{"compound": "potassium chromium oxide KCr₃O₈", "space_group": "C2/m", "system": "+2% [001] uniaxial strain", "method": "PBEsol", "volume per atom [Å³ per atom]": 15.0, "experiment": "unstrained KCr3O8 (C2/m): volume 14.85 Å³/atom (diffraction)"}
{"compound": "Si₃H", "space_group": "P3̄m1", "system": "+1% (0001) biaxial strain", "method": "rev-vdW-DF2", "volume per atom [Å³ per atom]": 18.4}
{"compound": "iridium nickel silicide IrNi₃Si₈", "space_group": "R3̄m", "method": "r2SCAN", "volume per atom [Å³ per atom]": 13.6}
{"compound": "RuRh", "space_group": "P2/m", "method": "SevenNet-0 (machine-learned potential)", "volume per atom [Å³ per atom]": 14.1}
{"compound": "barium zinc vanadium oxide BaZnVO₄", "space_group": "I4mm", "system": "under an applied pressure of 2.5 GPa", "method": "LDA", "volume per atom [Å³ per atom]": 13.1}
{"compound": "hafnium zirconium titanium nitride HfZr₂Ti₂N₅", "space_group": "R3m", "method": "PBEsol", "volume per atom [Å³ per atom]": 10.7}
{"compound": "In3GaP4", "space_group": "R3m", "system": "-2.4% biaxial strain in the (0001) plane", "method": "PBEsol+D3(BJ)", "volume per atom [Å³ per atom]": 23.0}
{"compound": "cubic LaAlO3", "space_group": "Pm-3m", "system": "+3% uniaxial strain along [110]", "method": "PET-OMAD-S (machine-learned potential)", "volume per atom [Å³ per atom]": 11.1, "experiment": "unstrained LaAlO3 (Pm-3m): volume 11.08 Å³/atom (diffraction)"}
{"compound": "AlGa₇N₃As₅", "space_group": "Cm", "method": "WC", "volume per atom [Å³ per atom]": 18.3}
{"compound": "Mn-Co-Pd compound MnCoPd", "space_group": "I4mm", "method": "PBE", "volume per atom [Å³ per atom]": 13.4}
{"compound": "LiKH₂S₂", "space_group": "P4̄m2", "method": "r2SCAN", "volume per atom [Å³ per atom]": 20.6}
{"compound": "scandium indium nitride ScInN₂", "space_group": "P4/mmm", "system": "+2.4% [110] uniaxial strain", "method": "PBEsol", "volume per atom [Å³ per atom]": 12.0}